cinnabar-type mercury monoxide ([11-20] axis strained uniaxially by -1%) was studied in HSE06+D3, where its lattice constant a equals 3.675 Å, its c lattice constant equals 8.866 Å, its density ρ equals 10.48 g/cm3, its mean nearest-neighbour (NN) spacing equals 2.032 Å, its shortest O–neighbor distance in the first coordination shell equals 2.031 Å and its longest O bond length in the first coordination shell equals 2.032 Å. In experiments on unstrained HgO (trigonal, P3121), a = 3.577, c = 8.681 Å and the density is 11.14 g/cm³.
Within HSE06, Al4O8Si in C2/m, No. 12 is found to have a lattice constant a of 11.78 Å, a unit-cell edge length b of 2.850 Å, a c lattice constant of 9.023 Å, a density ρ of 3.555 g/cm3, a mean nearest-neighbour (NN) spacing of 1.761 Å and a ∠(a, c) of the conventional cell of 125.5 °. Experimentally, Al4O8Si (2:1 mullite, Pbam) has a density of 3.125 g/cm³ (298 K, X-ray diffraction).
FeGa2S4 in P-3m1 (no spin) was studied in rev-vdW-DF2, where its lattice constant a equals 3.574 Å, its c lattice constant equals 11.84 Å, its density ρ equals 4.102 g/cm3 and its mean nearest-neighbour (NN) spacing equals 2.280 Å. In experiments on FeGa2S4 (P-3m1), a = 3.654, c = 12.056 Å (diffraction).
I7Nb3Te in P3m1, No. 156 ([11-20] axis strained uniaxially by -0.8%) was studied in r2SCAN+D3(BJ), where its lattice constant a equals 7.663 Å, its c lattice constant equals 6.957 Å, its density ρ equals 6.107 g/cm3, its mean nearest-neighbour (NN) spacing equals 2.804 Å, its shortest Nb–neighbor distance in the first coordination shell equals 2.706 Å and its longest Nb bond length in the first coordination shell equals 3.059 Å.
Within r2SCAN, a 2D slab of Mo2ReS8W (+1% uniaxial strain along the shortest lattice vector) is found to have a lattice constant a of 3.274 Å, a unit-cell edge length b of 11.01 Å, a mean nearest-neighbour (NN) spacing of 2.393 Å, a vertical height h between the lowest and highest atoms of 3.080 Å, a shortest S–neighbor distance in the first coordination shell of 2.377 Å and a longest S bond length in the first coordination shell of 2.421 Å.
P2Ru2Sc in I4/mmm, No. 139 was studied in r2SCAN, where its lattice constant a equals 3.992 Å, its c lattice constant equals 9.213 Å, its density ρ equals 6.989 g/cm3 and its mean nearest-neighbour (NN) spacing equals 2.433 Å.
MnNi4Pd2Pt in P4/mmm, No. 123 was studied in PBEsol, where its lattice constant a equals 3.721 Å, its c lattice constant equals 7.181 Å, its density ρ equals 11.65 g/cm3 and its mean nearest-neighbour (NN) spacing equals 2.577 Å.
Within HSE06, ordered In0.5Al0.5Te in Cm, No. 8 ([100] axis strained uniaxially by -1.5%) is found to have a lattice constant a of 6.794 Å, a unit-cell edge length b of 12.78 Å, a c lattice constant of 6.870 Å, a density ρ of 5.085 g/cm3, a mean nearest-neighbour (NN) spacing of 2.762 Å and a shortest In–neighbor distance in the first coordination shell of 3.232 Å.
BiSbSeTe2 in R3m, No. 160 was studied in r2SCAN+D3(BJ), where its lattice constant a equals 4.253 Å, its c lattice constant equals 60.83 Å, its density ρ equals 6.951 g/cm3 and its mean nearest-neighbour (NN) spacing equals 2.998 Å.
Mg2O7SrTi2 in Cm, No. 8 was studied in HSE06, where its lattice constant a equals 5.668 Å, its unit-cell edge length b equals 16.53 Å, its c lattice constant equals 3.948 Å, its density ρ equals 4.305 g/cm3 and its mean nearest-neighbour (NN) spacing equals 1.970 Å.
Within r2SCAN, Ba2AuCuAs2 in P-6m2 (at 4 GPa) is found to have a lattice constant a of 4.405 Å, a c lattice constant of 8.882 Å, a density ρ of 7.621 g/cm3, a mean nearest-neighbour (NN) spacing of 2.815 Å, a shortest Ba–neighbor distance in the first coordination shell of 3.357 Å and a longest Ba bond length in the first coordination shell of 3.395 Å.
Within HSE06+D3, Cl2O in I4_1/amd, No. 141 (at 2 GPa) is found to have a lattice constant a of 7.422 Å, a c lattice constant of 8.982 Å, a density ρ of 2.333 g/cm3, a mean nearest-neighbour (NN) spacing of 1.680 Å, a shortest O–neighbor distance in the first coordination shell of 1.680 Å and a longest O bond length in the first coordination shell of 1.680 Å.
Within PBEsol, CoPt5 in P4/mmm, No. 123 is found to have a lattice constant a of 2.728 Å, a c lattice constant of 11.56 Å, a density ρ of 19.98 g/cm3 and a mean nearest-neighbour (NN) spacing of 2.664 Å.
Ag3Hf in P4/nmm, No. 129 was studied in r2SCAN, where its lattice constant a equals 3.043 Å, its c lattice constant equals 16.02 Å, its density ρ equals 11.24 g/cm3 and its mean nearest-neighbour (NN) spacing equals 2.917 Å.
Within r2SCAN, Cd7Se5Te2 in R3m is found to have a lattice constant a of 4.426 Å, a c lattice constant of 75.86 Å, a density ρ of 5.561 g/cm3 and a mean nearest-neighbour (NN) spacing of 2.680 Å.
AlAs4In4P in Imm2, No. 44 was studied in r2SCAN, where its lattice constant a equals 4.217 Å, its unit-cell edge length b equals 21.19 Å, its c lattice constant equals 5.965 Å, its density ρ equals 5.090 g/cm3 and its mean nearest-neighbour (NN) spacing equals 2.545 Å.
Within r2SCAN, As2HgSn in Cm, No. 8 is found to have a lattice constant a of 7.541 Å, a unit-cell edge length b of 4.366 Å, a c lattice constant of 7.460 Å, a density ρ of 6.736 g/cm3, a mean nearest-neighbour (NN) spacing of 2.620 Å and a ∠(a, c) of the conventional cell of 109.7 °.
Within r2SCAN, HfO5PbSi in C2/c, No. 15 ((100) biaxial strain, ε = -1.5%) is found to have a lattice constant a of 6.931 Å, a unit-cell edge length b of 9.065 Å, a c lattice constant of 7.381 Å, a density ρ of 7.739 g/cm3, a mean nearest-neighbour (NN) spacing of 1.806 Å and a shortest O–neighbor distance in the first coordination shell of 1.637 Å.
Within r2SCAN, ZnTi2O4 in Fd-3m (-2% biaxial strain in the (111) plane) is found to have a lattice constant a of 8.415 Å, a density ρ of 5.024 g/cm3, a mean nearest-neighbour (NN) spacing of 1.968 Å, a shortest O–neighbor distance in the first coordination shell of 1.936 Å, a longest O bond length in the first coordination shell of 2.040 Å and a strain along the (111) plane normal of 2.368 %.
Al3CuIrNiY3 in P-62m, No. 189 was studied in r2SCAN, where its lattice constant a equals 6.930 Å, its c lattice constant equals 8.199 Å, its density ρ equals 6.449 g/cm3 and its mean nearest-neighbour (NN) spacing equals 2.716 Å.
C3Ti2Zr2 in C2/m, No. 12 was studied in r2SCAN, where its lattice constant a equals 10.86 Å, its unit-cell edge length b equals 3.259 Å, its c lattice constant equals 5.481 Å, its density ρ equals 5.553 g/cm3, its mean nearest-neighbour (NN) spacing equals 2.178 Å and its ∠(a, c) of the conventional cell equals 104.4 °.
Within r2SCAN, La2NiSb in Pnma, No. 62 ([001] axis strained uniaxially by -1%) is found to have a lattice constant a of 8.297 Å, a unit-cell edge length b of 4.604 Å, a c lattice constant of 11.62 Å, a density ρ of 6.854 g/cm3, a mean nearest-neighbour (NN) spacing of 2.719 Å and a shortest La–neighbor distance in the first coordination shell of 2.670 Å. When La2NiSb (Pnma) is measured, a = 8.256, b = 4.522, c = 11.955 Å (powder and single-crystal X-ray diffraction, on the paper's own axes).
Sc3Hf2N4 in R-3m (-0.5% uniaxial strain along [0001]) was studied in r2SCAN, where its lattice constant a equals 3.200 Å, its c lattice constant equals 39.18 Å, its density ρ equals 7.854 g/cm3, its mean nearest-neighbour (NN) spacing equals 2.239 Å, its shortest Sc–neighbor distance in the first coordination shell equals 2.222 Å and its longest Sc bond length in the first coordination shell equals 2.260 Å.
Ag6CsRbTe4 in C2/m, No. 12 was studied in HSE06, where its lattice constant a equals 18.04 Å, its unit-cell edge length b equals 6.155 Å, its c lattice constant equals 10.66 Å, its density ρ equals 4.781 g/cm3, its mean nearest-neighbour (NN) spacing equals 2.873 Å and its ∠(a, c) of the conventional cell equals 126.1 °.
tetraiodomethane in I-42m, No. 121 was studied in HSE06+D3, where its lattice constant a equals 6.453 Å, its c lattice constant equals 9.772 Å, its density ρ equals 4.241 g/cm3 and its mean nearest-neighbour (NN) spacing equals 2.151 Å. When it is measured, a = 6.409, c = 9.558 Å. When CI4 (cubic) is measured, the density is 4.34 g/cm³ (293 K).
IrMo3 in Pm-3n, No. 223 was studied in r2SCAN, where its lattice constant a equals 4.975 Å, its density ρ equals 12.95 g/cm3 and its mean nearest-neighbour (NN) spacing equals 2.561 Å. In experiments on IrMo3 (Pm-3n), a = 4.968 Å (A15).
F6Li2Nb in P-31m, No. 162 was studied in r2SCAN, where its lattice constant a equals 4.913 Å, its c lattice constant equals 4.602 Å, its density ρ equals 3.812 g/cm3 and its mean nearest-neighbour (NN) spacing equals 1.992 Å. Measurements on it find a = 4.963, c = 4.617 Å (Li2ZrF6 type, powder, X-ray diffraction).
Within HSE06+D3, C3H3BrN2O3 in P21/m is found to have a lattice constant a of 6.836 Å, a unit-cell edge length b of 6.383 Å, a c lattice constant of 7.031 Å, a density ρ of 2.204 g/cm3, a mean nearest-neighbour (NN) spacing of 1.270 Å and a ∠(a, c) of the conventional cell of 106.7 °.
Within PBEsol, Ba3O9Ti2Zr in Amm2, No. 38 ((001) biaxial strain, ε = -1%) is found to have a lattice constant a of 4.022 Å, a unit-cell edge length b of 5.650 Å, a c lattice constant of 17.24 Å, a density ρ of 6.298 g/cm3, a mean nearest-neighbour (NN) spacing of 2.132 Å and a shortest Ti–neighbor distance in the first coordination shell of 1.911 Å.
Within r2SCAN, Pb7Se3Te4 in R3m, No. 160 is found to have a lattice constant a of 4.513 Å, a c lattice constant of 77.31 Å, a density ρ of 8.028 g/cm3 and a mean nearest-neighbour (NN) spacing of 3.170 Å.
Pb5S5SnTe in P3m1, No. 156 was studied in PBEsol, where its lattice constant a equals 4.109 Å, its c lattice constant equals 22.25 Å, its density ρ equals 7.365 g/cm3 and its mean nearest-neighbour (NN) spacing equals 2.911 Å.
ordered Mg0.5Zn0.5Se in P-6m2, No. 187 was studied in PBEsol, where its lattice constant a equals 4.353 Å, its c lattice constant equals 5.647 Å, its density ρ equals 4.437 g/cm3, its mean nearest-neighbour (NN) spacing equals 2.513 Å, its shortest Mg–neighbor distance in the first coordination shell equals 2.513 Å and its longest Mg bond length in the first coordination shell equals 2.824 Å.